Q: What does HSE give for ZnRuTeO6 (space group P4_2nm)?
A: The calculated least direct gap is 2.33 eV.

Task: estimate the r²SCAN result for Na2Al2As3 (space group P2_1/c).
Answer: volume 22.7 Å³/atom
As measured, it has a volume of 22.70 Å³/atom (diffraction).

Task: estimate the r2SCAN+rVV10 result for HoIBr2 (space group C2/m).
Answer: nearest neighbours (Ho–Br) 2.77 Å and nearest neighbours (Ho–I) 3.00 Å

Task: estimate the r²SCAN result for TiNbNiAu (space group P4mm) (remark: metallic, and in good metals electrons carry most of the heat).
Answer: bulk over shear modulus 2.41, longitudinal sound speed 5.13 km/s, transverse sound speed 2.65 km/s, mean sound speed 2.97 km/s, Debye temperature 355 K and minimum lattice thermal conductivity 0.93 W/(m K)

Q: What does r2SCAN+rVV10 give for Pr2BiN (space group P4/nmm)?
A: The states at the Fermi level per eV per atom of its element (Pr 5d) is 0.094, the states at the Fermi level per eV per atom of its element (Bi 6s) is 0.001, the states at the Fermi level per eV per atom of its element (Bi 6p) is 0.22 and the states at the Fermi level per eV per atom of its element (N 2p) is 0.089.

Q: What does r²SCAN give for Pd7Ga2Sn (space group I4/mmm)?
A: The plasma frequency is 4.24 eV, the rms Fermi velocity is 6.73 ×10⁵ m/s, the resistivity times mean free path is 19.8 ×10⁻¹⁶ Ω m², the lowest plasma frequency is 3.95 eV, the highest plasma frequency is 4.37 eV and the resistivity times mean free path along best axis is 19.2 ×10⁻¹⁶ Ω m².

Q: What does r²SCAN give for Sr8AgIn2 (space group C2/m)?
A: The energy of formation is -0.27 eV/atom.

Q: What does r²SCAN give for Y3Zn4Ga2 (space group C2/m)?
A: The wavelength (dip in reflectance) is 430 nm and the reflectance (dip in reflectance) is 35 %.